Simulation summary

| compound | space group | case | functional | remark | result | lab value |
|---|---|---|---|---|---|---|
| NbZr₂O₆ | Immm | -2.4% biaxial strain in the (001) plane, other dimensions held | LAK | - | density of states within about 0.2 eV of the Fermi level 0.644 states/eV per atom; energy relative to the unstrained cell 25.48 meV/atom; mean in-plane stress, positive in tension -15.36 GPa | - |
| In | I4̄3d | - | PBEsol | - | density of states within about 0.2 eV of the Fermi level 0.496 states/eV per atom | - |
| CoNi₂CuAl₄ | Pmmm | -0.75% uniaxial strain along [001] | PBEsol | - | lattice constant a 2.870 Å; lattice constant b 5.761 Å; lattice constant c 5.740 Å; density 6.085 g/cm³; mean distance to the nearest neighbour 2.473 Å; shortest distance from Co to its first shell of neighbours 2.475 Å | - |
| Al4Br7 | R-3m | - | PBEsol | - | mean electron effective mass 0.42 electron masses | - |
| Sn₅Ge₇ | C2 | +1.5% biaxial strain in the (010) plane | HSE06 | - | computed smallest direct gap 0.439 eV | - |
| CdGeNAs | P3m1 | - | r2SCAN | - | volume 19.4 Å³ per atom | - |
| 2H-SiC | - | +1.6% biaxial strain in the (10-10) plane | PBE+D3 | - | volume 10.7 Å³ per atom | unstrained SiC (P63mc): volume = 10.34 Å³/atom (diffraction) |
| CdIn₂Se₄ | Aem2 | - | HSEsol | doubtful: it includes the strain energy of another functional's geometry | energy relative to the I-42m order 9.366 meV/atom | - |
| Pb₃S₂Te | I4/mmm | -1.5% uniaxial strain along [001], other dimensions held | r²SCAN+rVV10 | - | energy relative to the unstrained cell 2.906 meV/atom; uniaxial stress, positive in tension -2.212 GPa | - |
| GeSSe | P3m1 | - | LDA | - | volume 20.0 Å³ per atom | - |
| antifluorite K₂PtBr₆ | - | +1.5% biaxial strain in the (001) plane | SevenNet-l3i5 (machine-learned potential) | - | volume 32.9 Å³ per atom | unstrained K2PtBr6 (Fm-3m): volume = 30.80 Å³/atom (diffraction) |
| PdAuSn₆Bi₂ | P2 | -1.2% biaxial strain in the (100) plane | PBEsol | doubtful | density of states within about 0.2 eV of the Fermi level 0.393 states/eV per atom | - |
| Na2MgZnAs2 | P-4m2 | -1% biaxial strain in the (001) plane | LDA | without LO-TO splitting | highest zone-center phonon frequency 328 cm⁻¹ | - |
| Sb | Pm-3m | - | r2SCAN | - | density of states within about 0.2 eV of the Fermi level 0.477 states/eV per atom; mean Fermi velocity 16.10 10⁵ m/s | - |
| BaSnNCl | R3m | - | PBEsol | - | density 5.275 g/cm³; mean distance to the nearest neighbour 2.702 Å; lattice constant a 3.800 Å; lattice constant c 23.06 Å; mean distance from the Ba site to its 6 nearest neighbours 2.890 Å | - |
| K₂ZrWO₆ | P4/mmm | - | PET-OMat-S (machine-learned potential) | - | volume 13.8 Å³ per atom | - |